* Ga5AlN6 in P3m1: PBE atomic volume 12 A^3/atom
* Ru, P = 8 GPa: PBEsol atomic volume 13 A^3/atom [experiment: Ru (P63/mmc) at ambient pressure: volume 13.57 Å³/atom (diffraction)]
* Hf2Au in I4/mmm: r2SCAN atomic volume 20 A^3/atom [experiment: volume 20.19 Å³/atom (diffraction)]
* Al2PAs in P-4m2: PBE atomic volume 22 A^3/atom